Q: What does r²SCAN give for Ni3Ga3Ge4 in I4mm?
A: The V/N is 14.9 A^3/atom.

Task: estimate the r2SCAN+rVV10 result for HgTh₂N₂S₂ in C2/m, no. 12.
Answer: V/N 20.4 A^3/atom

Q: What does r²SCAN give for SrGaSiH in P3m1, no. 156?
A: The V/N is 18.7 A^3/atom.
In the lab, SrGaSiH (P3m1) shows a volume of 19.00 Å³/atom (diffraction).

Q: What does r²SCAN give for K2HfF6 in P-3m1?
A: The V/N is 15.6 A^3/atom.

Q: What does r²SCAN give for KAgV2O6 in C2/c?
A: The V/N is 15.0 A^3/atom.

Task: estimate the rev-vdW-DF2 result for WOsSi in F4̄3m, no. 216.
Answer: V/N 16.7 A^3/atom

Q: What does r²SCAN give for Pb₂SnIF₅ in Cm, no. 8?
A: The V/N is 20.1 A^3/atom.

Q: What does r2SCAN+rVV10 give for LaPCl in C2/m, no. 12?
A: The V/N is 26.5 A^3/atom.

Task: estimate the HSE result for orthorhombic NdCrO₃.
Answer: V/N 11.5 A^3/atom
As measured, NdCrO3 (Pnma) has a volume of 11.43 Å³/atom (diffraction).

Task: estimate the GGA-PBE result for KCu₂TaS₄ in Ama2, no. 40.
Answer: V/N 24.7 A^3/atom

Task: estimate the r²SCAN result for K₂Si₄S₉ in P1, no. 1.
Answer: V/N 23.6 A^3/atom

Q: What does r2SCAN+U give for Cr₃F₇ in Cmmm, no. 65?
A: The V/N is 13.8 A^3/atom.